| compound | space group | case | functional | average volume per atom [A^3/atom] | experiment |
|---|---|---|---|---|---|
| tetragonal W$_{2}$ZrTiSi$_{2}$ | I4mm | - | hybrid DFT (HSE06) | 16.4 | - |
| orthorhombic Hf$_{2}$PbCaO$_{6}$ | Imm2 | - | DFT (PBEsol) | 13.2 | - |
| monoclinic TaHfTiGe$_{6}$ | P2 | - | optPBE-vdW | 17.0 | - |
| Hg2SeS | Cmmm | - | DFT-LDA | 27.6 | - |
| Mg6IrAg2 | P-3m1 | - | LAK | 18.8 | - |
| cubic SnRu$_{2}$Zr | Fm$\bar{3}$m | (001) plane strained biaxially by -1% | DFT (r2SCAN) | 16.4 | - |
| monoclinic Ag$_{2}$NaKC$_{4}$N$_{4}$ | P2/m | at p = 2 GPa | AM05 | 18.0 | - |
| rhombohedral MnSe | R$\bar{3}$m | - | WC | 18.7 | MnSe (P63mc): volume 24.70 Å³/atom (diffraction) |